Formula & Space group & measured & Functional & Atomic volume [Å³ per atom] \\
\hline
hexagonal WRh3 & P6_3/mmc, hexagonal & volume = 14.00 Å³/atom (diffraction) & GGA-PBE & 14 \\
face-centered cubic ruthenium & - & Ru (P63/mmc): volume = 13.55 Å³/atom (diffraction) & r2SCAN+rVV10 & 13 \\
tetragonal TaNbP2O10 & P4mm, tetragonal & - & SevenNet-l3i5+D3(BJ) (machine-learned potential) & 12 \\
orthorhombic TiGeO4 & Cmmm, orthorhombic & - & r2SCAN+rVV10 & 10 \\
rhombohedral Fe3Ni2 & R-3m, rhombohedral & - & GGA-PBE & 12 \\
monoclinic PbGe2Si3C3Sn3 & Cm, monoclinic & - & GGA-PBE & 21 \\
monoclinic TiSiN2O & Cc, monoclinic & - & optB86b-vdW & 14 \\
trigonal titanium disulfide & P-3m1, trigonal & volume = 18.96 Å³/atom (diffraction) & LDA & 17 \\
rock-salt lanthanum antimonide & - & volume = 34.17 Å³/atom (diffraction) & GGA-PBEsol & 34 \\
Sr2HfZrO6 & C2/m & - & MACE-MPA-0 (machine-learned potential) & 14 \\
karrooite (magnesium dititanate) & - & volume = 11.37 Å³/atom (diffraction) & rigid-ion Morse (force field) & 12 \\
monoclinic TaNbW2Se6S2 & Pm, monoclinic & - & PBE+D3(BJ) & 20 \\
GeSiO4 & P21 & - & GGA-PBEsol & 15 \\
monoclinic Ga6PNAs3Sb & Cm, monoclinic & - & GGA-PBE & 22 \\
monoclinic BiSb3S2Te4 & Cm, monoclinic & - & MACE-MPA-0 (machine-learned potential) & 34 \\
monoclinic HfTiSn2S8 & C2/m, monoclinic & - & GGA-PBE & 23 \\
rhombohedral HgZnTe2 & R3m, rhombohedral & - & MACE-MPA-0 (machine-learned potential) & 33 \\
alpha-quartz SiO2 & P3221 & volume = 12.62 Å³/atom (diffraction) & GGA-PBE & 13 \\
Sn3Si & P-4m2 & - & PET-OMat-S (machine-learned potential) & 32 \\
orthorhombic K8SbP5 & Amm2, orthorhombic & - & GGA-PBE & 33 \\
monoclinic InGaO3 & C2/m, monoclinic & InGaO3 (P63/mmc): volume = 11.42 Å³/atom (diffraction) & MACE-MPA-0 (machine-learned potential) & 13 \\
trigonal Al2NP & P3m1, trigonal & - & GGA-PBE & 15 \\
SbAsO5 & C2/c & SbAsO5 (P212121): volume = 14.04 Å³/atom (diffraction) & SevenNet-l3i5 (machine-learned potential) & 14 \\
monoclinic In2Ga4P3As3 & Cm, monoclinic & - & r²SCAN & 23 \\
monoclinic Mg2Cd4SeTe5 & Cm, monoclinic & - & GGA-PBEsol & 33 \\
hexagonal manganese bismuth & P6_3/mmc, hexagonal & volume = 24.50 Å³/atom (diffraction) & GGA-PBE & 23 \\
monoclinic Ti4NbRuC3N3 & Pm, monoclinic & - & GGA-PBEsol & 10 \\
hexagonal RhCo & P6_3/mmc, hexagonal & - & GGA-PBE & 13 \\
orthorhombic Cd3SSe2 & Cmc2_1, orthorhombic & - & MACE-MPA-0+D3(BJ) (machine-learned potential) & 28 \\
monoclinic SbAsO4 & P2_1/m, monoclinic & volume = 14.65 Å³/atom (diffraction) & SevenNet-0+D3(BJ) (machine-learned potential) & 15 \\
monoclinic Be2Zn4Te3Se3 & Cm, monoclinic & - & PET-OMat-S (machine-learned potential) & 24 \\
monoclinic Ga3Al2P4As & Cm, monoclinic & - & MACE-MPA-0 (machine-learned potential) & 21 \\